DFT results

formula; space group; case; experiment; method; remark; magnetization M [μB per atom]
bismuth ruthenium gallium oxide (Bi2RuGaO6); P4/mmm; under 8 GPa pressure; -; r2SCAN meta-GGA; -; 0.1
Ba2CuWO6; Fm-3m; +2.4% shear strain between [110] and [001]; -; DFT (PBEsol); doubtful; 0.1
intermetallic IrAg; P-6m2; lattice fixed to that of CoAg; -; SCAN; -; 0.0
intermetallic FeCoNi; P3m1; uniaxial strain ∥ [0001]: -3%; unstrained Fe0.3333Co0.3333Ni0.3333 (alloy, Fm-3m): saturation moment per atom = 1.7 μB (5 K, SQUID magnetometry); DFT (PBEsol); -; 1.5
magnesium nickel chromium oxide (MgNiCr4O8); F-43m; -; -; rSCAN; -; 1.0
strontium iron phosphide (Sr4Fe5P5); Cmcm; -; -; DFT (PBE); -; 0.8
VWSe2Te2; P3m1; -; -; DFT (PBE); -; 0.1
cubic perovskite BaRuO3; Pm-3m; at 8 GPa; BaRuO3 (3C cubic perovskite, Pm-3m) at ambient pressure: saturation moment per atom = 0.16 μB; r2SCAN meta-GGA; -; 0.4
Pd4GeV; P-6m2; -; -; vdW-DF-C09; -; 0.3
intermetallic K2Fe2Co; Cmce; -; -; DFT (PBE); -; 0.0
O3-KCrS2; -; magnetic moments reversed on every other (10-10) plane; -; r2SCAN meta-GGA; -; 0.0
FeCo3S8; R-3; -; -; DFT (PBEsol); -; 0.2
β-Mn2V2O7; C2/m; +2% biaxial strain in the (100) plane; -; B3LYP; -; 0.9
CdCuAl4O8; F-43m; +2% biaxial strain in the (001) plane; -; vdW-DF; -; 0.1
ZrFe6Ge6; P6/mmm; +2.4% biaxial strain in the (11-20) plane, other dimensions held; -; LDA (VWN); -; 0.9
VP2O7; P21; +2.4% equibiaxial strain in (100); -; HSE06 hybrid DFT; -; 0.1
silver vanadium telluride (AgVTe2); R-3m; -; -; LDA (VWN); not the ground state; 0.5
intermetallic MnFeCo6; P4/mmm; lattice fixed to that of MnFePt6; -; DFT (PBE); -; 2.2
Nb3Co3Ge2Si; P-62m; -; -; DFT (PBE); doubtful; 0.2
PdNiV; P4/nmm; -; -; DFT (PBE); -; 0.3
VWSb2; P-3m1; -; -; LAK; -; 0.5
tantalum chromium nitride (TaCrN2); Pmm2; -; -; r2SCAN meta-GGA; -; 0.2
ordered CuMnP0.25As0.75; Amm2; +1% equibiaxial strain in (001); -; DFT (PBEsol); "not the ground state; doubtful"; 1.0
intermetallic Fe2CoNi2; I4mm; -; -; DFT (PBEsol); doubtful; 1.5